Calculations on a P-on-Zn substitution in orthorhombic perovskite zinc metagermanate (25% P) with HSE (remark: doubtful: the cells may differ in a second way, such as a distortion that only some of them made, so their differences needn't come from the stated change) yield a calculated widest gap near the Fermi level of 0.985 eV and a calculated gap between filled and empty levels of 0.848 eV. With HSE06+D3(BJ), we obtain for In3Ga5TeSe7 (space group P3m1) (remark: doubtful) a calculated widest gap near the Fermi level of 0.474 eV. Calculations on a P-on-As substitution (site 3 of 4) in In2GaAs2Sb (space group Pmm2) (1 in 8) with HSE yield a calculated widest gap near the Fermi level of 0.278 eV and a calculated gap between filled and empty levels of 0.278 eV. With r²SCAN+rVV10, we obtain for Ag substituting for Cu (site 2 of 2) in Cu2SnCl6 (space group R3) (1 in 8) a calculated widest gap near the Fermi level of 2.012 eV and a calculated gap between filled and empty levels of 1.046 eV. Calculations on a Br-on-Se substitution (site 1 of 2) in CdZn5S4Se2 (space group Pm) (1 in 4) with HSE yield a calculated widest gap near the Fermi level of 2.407 eV and a calculated gap between filled and empty levels of 0.000 eV. With r²SCAN, we obtain for a neutral S vacancy (next to 1 Cd, 1 Mg and 2 Zn) in Mg2CdZn3S6 (space group Cm) (48-atom cell) a calculated widest gap near the Fermi level of 2.639 eV and a calculated gap between filled and empty levels of 2.639 eV. Calculations on triclinic bismuth orthotantalate with HISS yield a calculated widest gap near the Fermi level of 4.842 eV and a calculated gap between filled and empty levels of 4.842 eV. Experiment gives BiTaO4 (P-1) a band gap of 3.06 eV (powder, UV-vis diffuse reflectance). With r²SCAN, we obtain for a neutral Cd vacancy (site 3 of 3) in Cd3Ga2GeO8 (space group Cm) (28-atom cell) a calculated widest gap near the Fermi level of 0.499 eV and a calculated gap between filled and empty levels of 0.022 eV.